Calculated properties

LDA predicts that a (110)-oriented SrCaO2 surface [P4/mmm, tetragonal] (22.3 Å film) (remark: doubtful: it includes the strain energy of another functional's geometry) has a surface formation energy of 0.82 J/m2.
HSE06 predicts that a (11-20)-oriented Sc2PAs surface [R-3m, rhombohedral] (3.8 Å film) (remark: doubtful: it includes the strain energy of another functional's geometry) has a surface formation energy of 1.25 J/m2.
PBEsol predicts that the neutral Vac(Ge) defect (4-fold site) in La2Pd4InGe3 [P-4m2, tetragonal] (30-atom cell, from the pure elements) has an E_form of 2.06 eV.
HSE06 predicts that the neutral Vac(Hf) defect in HfPt6Ag [P4/mmm, tetragonal] (32-atom cell, from the pure elements) (remark: doubtful: it includes the strain energy of another functional's geometry) has an E_form of 6.45 eV.
HSE06 predicts that the (100) surface of PbO2 [I4/m] (11.2 Å film) has an EA of 7.28 eV.
HSE06 gives the (10-10) surface of Mg6Pt2Ag [P-3m1] (4.0 Å film) a calculated E_gap of 0.00 eV.
PBEsol predicts that NdIrInGa4 [P4/mmm, tetragonal] has an a-axis lattice constant of 4.418 Å, a unit cell dimension c of 6.826 Å, a volumetric mass density of 9.098 g/cc, a nearest-neighbor distance averaged over all atoms of 2.707 Å and a Ga–neighbour distance averaged over the 3 closest atoms of 2.591 Å.
HSE06 predicts that the In(Mg) defect in MgZn3S4 [I-42m, tetragonal] (1 in 4) has a calculated max. energy gap near EF of 2.702 eV and a calculated E_gap (HOMO-LUMO) of 0.000 eV. In the lab, Zn0.75Mg0.25S (alloy, P63mc) shows a band gap of 3.95 eV (film, 300 K, optical transmission).